Calculated properties

PBE+D3 run on ferroelectric lithium niobate finished: elastic constant C33 = 229 GPa, elastic constant C44 = 56.3 GPa, elastic constant C66 = 67.7 GPa; vs measured: C33 = 245 GPa (single crystal), C44 = 60.1 GPa (trigonal, single crystal, 293 K, ultrasonic), C66 = 72.1 GPa (on a single crystal)